HSE06@PBE run on orthorhombic Al2PCl (space group Pmn2_1), free-standing 2D crystal, 2 layers finished: calculated minimum vertical band gap = 2.504 eV
LDA (VWN) run on rhombohedral InSe (space group R3m), free-standing 2D crystal, 3 layers finished: calculated minimum vertical band gap = 0.725 eV [measured: bulk InSe (rhombohedral, R3m): smallest direct gap 1.35 eV]
PBE0@PBE run on monoclinic KO3Cl (space group P2_1/m) finished: calculated minimum vertical band gap = 8.007 eV [measured: band gap 8.0 eV (reflection and photoemission yield spectra)]
DFT (PBE) run on AlIn2N3, (100)-cut slab, about 10 Å thick (on the ordered crystal's own axes), with Sb for the outermost In finished: calculated minimum vertical band gap = 1.855 eV